{"compound": "AgCu2PS4", "space_group": "Pmn21", "method": "MACE-MPA-0 (machine-learned potential)", "formation energy per atom [eV atom⁻¹]": -0.25}
{"compound": "MgY2F8", "space_group": "C2/m", "method": "PET-OMat-S (machine-learned potential)", "cell volume per atom [A^3/atom]": 13.4}
{"compound": "K2Sb2STe2Se", "space_group": "P1", "method": "hybrid DFT (HSE06)", "cell volume per atom [A^3/atom]": 37.5}
{"compound": "Ba3LaO4", "space_group": "C2/m", "method": "DFT (r2SCAN)", "a [angstrom]": 12.76, "b-axis length [angstrom]": 3.805, "length of lattice vector c [angstrom]": 6.685, "mass density [g/cm3]": 6.402, "average distance from each atom to its closest neighbor [angstrom]": 2.586, "angle β between the conventional lattice vectors a and c [°]": 100.7}
{"compound": "Zn7S2Se3Te2", "space_group": "R3m", "method": "DFT-PBEsol", "formation energy per atom [eV atom⁻¹]": -0.59}
{"compound": "K2Mg2AsBi", "space_group": "P4mm", "method": "DFT-PBEsol", "remark": "without LO-TO splitting", "highest phonon wavenumber at q = 0 (without LO–TO splitting) [cm-1]": 269}
{"compound": "ordered ZnS0.2Te0.8", "space_group": "R3m", "method": "Stillinger-Weber (force field)", "remark": "without LO-TO splitting", "highest phonon wavenumber at q = 0 (without LO–TO splitting) [cm-1]": 399}
{"compound": "In2AsN", "space_group": "P4/mmm", "method": "DFT (LDA)", "density of states N(E) averaged over approximately E_F ± 0.4 eV [states/eV per atom]": 0.449}
{"compound": "ZrAuZn4", "space_group": "P6/mmm", "method": "DFT-PBEsol", "elastic stiffness constant C33 [GPa]": 199.2, "elastic stiffness constant C44 [GPa]": 35.50, "ν_H": 0.316, "longitudinal acoustic velocity (polycrystalline average) [km/s]": 4.437, "shear sound speed (polycrystalline) [km/s]": 2.303, "Debye temperature (elastic) [K]": 306.9}
{"compound": "Ta2NiIrPt2Zn2", "space_group": "C222", "system": "+1.6% biaxial strain in (001), no Poisson relaxation", "method": "DFT (r2SCAN)", "average distance from each atom to its closest neighbor [angstrom]": 2.726, "distance from platinum to the closest atom in its first coordination shell [angstrom]": 2.717, "longest Pt bond length in the first coordination shell [angstrom]": 2.857}
{"compound": "CoNi3", "space_group": "R-3m", "system": "(0001) biaxial strain, ε = +1.6%", "method": "DFT (r2SCAN)", "lowest optical phonon frequency at Γ (imaginary shown as negative) [cm-1]": 105.2}
{"compound": "CoNiHg2", "space_group": "P4/mmm", "method": "optB88-vdW", "density of states N(E) averaged over approximately E_F ± 0.4 eV [states/eV per atom]": 1.191, "spin polarization near the Fermi level [%]": -43.72, "maximum spin magnetic moment on a single atom [μ_B]": 1.138}
{"compound": "Lu2Ni2Te", "space_group": "P-6m2", "method": "DFT (r2SCAN)", "formation energy per atom [eV atom⁻¹]": -0.81}
{"compound": "NaTlSe2S", "space_group": "Cm", "method": "SG4", "lowest optical phonon frequency at Γ (imaginary shown as negative) [cm-1]": 48.28}
{"compound": "BaRh2Cu", "space_group": "R-3m", "method": "DFT (r2SCAN)", "remark": "doubtful", "unscreened plasma frequency along c [eV]": 0.636}
{"compound": "ZrMoS4", "space_group": "Cm", "method": "HSE06+D3(BJ)", "remark": "without LO-TO splitting", "highest phonon wavenumber at q = 0 (without LO–TO splitting) [cm-1]": 418}
{"compound": "NaHS", "space_group": "P21/m", "method": "DFT (LDA)", "remark": "without LO-TO splitting", "highest phonon wavenumber at q = 0 (without LO–TO splitting) [cm-1]": 2456}
{"compound": "Cd6S3Se2Te", "space_group": "P31m", "method": "PET-OMat-S (machine-learned potential)", "G_VRH [GPa]": 15.24, "Young's modulus (Voigt–Reuss–Hill average) [GPa]": 41.19, "elastic stiffness constant C11 [GPa]": 67.61, "elastic stiffness constant C12 [GPa]": 38.25, "elastic stiffness constant C13 [GPa]": 31.47, "elastic stiffness constant C33 [GPa]": 77.26}
{"compound": "In4PBi2Sb", "space_group": "P-4m2", "method": "hybrid DFT (HSE06)", "elastic stiffness constant C44 [GPa]": 27.18, "ν_H": 0.290, "longitudinal acoustic velocity (polycrystalline average) [km/s]": 3.404, "shear sound speed (polycrystalline) [km/s]": 1.851, "Debye temperature (elastic) [K]": 189.7}
{"compound": "W3TiV2C6", "space_group": "P3m1", "method": "PET-OMAD-S (machine-learned potential)", "B_0 [GPa]": 312}
{"compound": "antiperovskite Ca3SnO", "space_group": "Pm-3m", "system": "-0.75% biaxial strain in the (111) plane", "method": "CHGNet 0.3.0 (machine-learned potential)", "strain-induced change in total energy [meV atom⁻¹]": 0.576, "avg. in-plane stress (+ = tension) [GPa]": -0.583}
{"compound": "Na2ZnSnTe4", "space_group": "I-4", "method": "DFT (r2SCAN)", "formation energy per atom [eV atom⁻¹]": -0.65}
{"compound": "SiSe2", "space_group": "Ibam", "method": "HSE06+D3", "mass density [g/cm3]": 3.437, "average distance from each atom to its closest neighbor [angstrom]": 2.275, "a [angstrom]": 5.889, "b-axis length [angstrom]": 10.43, "length of lattice vector c [angstrom]": 5.853, "⟨d⟩ from the Se site to its 2 NNs [angstrom]": 2.275, "experiment": "density 3.65 g/cm³, a = 5.76, b = 6.03, c = 9.76 Å (diffraction, on the paper's own axes)"}
{"compound": "CaZnBr2", "space_group": "R-3m", "system": "same cell size and shape as CaHgBr2", "method": "GW (G0W0 from HSE06)", "calculated energy gap [eV]": 4.48}
{"compound": "MgHgGe2As4", "space_group": "I-4", "system": "+2.4% strain along [001], no Poisson relaxation", "method": "DFT (r2SCAN)", "remark": "without LO-TO splitting", "highest phonon wavenumber at q = 0 (without LO–TO splitting) [cm-1]": 286}
{"compound": "ZnNi2Si2", "space_group": "I4/mmm", "method": "DFT (LDA)", "cell volume per atom [A^3/atom]": 12.8}
{"compound": "3R-GaSe", "system": "uniaxially strained by +2.4% along [1-100]", "method": "rev-vdW-DF2", "calculated E_g^dir [eV]": 0.511, "experiment": "unstrained GaSe (R3m): band gap 2.01 eV (295 K, photoluminescence peak)"}
{"compound": "Zr3Pd4As4", "space_group": "I-42m", "method": "hybrid DFT (HSE06)", "formation energy per atom [eV atom⁻¹]": -0.93}
{"compound": "TiGeO4", "space_group": "P-421m", "method": "PET-OMAD-S (machine-learned potential)", "cell volume per atom [A^3/atom]": 9.9}
{"compound": "CaZn3Te4", "space_group": "P-4m2", "method": "PBEsol+U", "directional harmonic mean hole mass ⟨1/m_h*⟩⁻¹ [m_0]": 0.702}
{"compound": "BaAg2Si2", "space_group": "I4/mmm", "system": "same cell size and shape as BaAg2Ge2", "method": "DFT (r2SCAN)", "density of states N(E) averaged over approximately E_F ± 0.2 eV [states/eV per atom]": 0.360}
{"compound": "MgAuIn", "space_group": "F-43m", "method": "DFT (LDA)", "cell volume per atom [A^3/atom]": 21.3}